Simulation summary

Crystal & Symmetry & Case & Functional & Remark & Magnetic moment [Bohr magnetons per atom] & experimental value \\
\hline
orthorhombic B4 Mn1 W1 & Immm, No. 71 & - & r²SCAN & - & 0.63 & - \\
FeIr2Rh & I-4m2 & at 6 GPa & mBEEF & - & 0.85 & - \\
Hf3FeRh2 & P4/mmm & - & PBEsol & doubtful & 0.05 & - \\
rhombohedral Co3 Si2 & R$\bar{3}$m, No. 166 & fixed Co$_{3}$Ge$_{2}$ cell & HSE06 & - & 1.01 & - \\
tetragonal manganese thiogallate (MnGa$_{2}$S$_{4}$) & I$\bar{4}$, No. 82 & under biaxial strain of +3% in the (001) plane, other dimensions fixed & r²SCAN & - & 0.71 & - \\
SnVS4 & R3m & - & optB88-vdW & - & 0.16 & - \\
rhombohedral Ge2 Mn1 Se4 & R$\bar{3}$m, No. 166 & - & rVV10 & - & 0.44 & - \\
tetragonal Ca4 Ge1 Mn4 Sn3 & I4mm, No. 107 & - & HSE06 & not the ground state & 1.59 & - \\
spinel MgV$_{2}$O$_{4}$ & - & under uniaxial strain of +0.8% in the [001] direction & rev-vdW-DF2+U & not the ground state & 0.57 & - \\
CaInFeF6 & P3m1 & - & r2SCAN+rVV10 & - & 0.56 & - \\
rhombohedral O2 Pb1 V1 & R$\bar{3}$m, No. 166 & under uniaxial strain of +3% in the [1$\bar{1}$00] direction & HSE06 & - & 0.49 & - \\
hexagonal Cu1 Ni1 & P$\bar{6}$m2, No. 187 & fixed PdCu cell & vdW-DF2 & - & 0.13 & - \\
tetragonal Co1 In1 Sc2 & P4/mmm, No. 123 & - & r2SCAN+SOC & - & 0.23 & - \\
ilmenite-type nickel(II) titanate & - & under uniaxial strain of -0.5% in the [0001] direction & SCAN+rVV10 & not the ground state & 0.40 & unstrained NiTiO3 (R-3): saturation moment per atom 0.446 μB (in a saturating field, 1.5 K, pulsed-field magnetisation) \\
EuMnSbF & Pmmn & - & HSE06 & - & 0.00 & - \\
orthorhombic nickel(II) oxide (NiO) & Cmcm, No. 63 & - & PBEsol+SOC & - & 0.00 & - \\